Task: estimate the rev-vdW-DF2 result for Tl2O (space group R-3m).
Answer: volume 23.5 Å³ per atom
Experimentally, Tl2O (R-3m) has a volume of 22.51 Å³/atom (diffraction).

Task: estimate the DFT (LDA) result for SnCaSiO5 (space group C2/c, #15).
Answer: volume 11.8 Å³ per atom
Experiment gives SnCaSiO5 (C2/c) a volume of 12.16 Å³/atom (diffraction).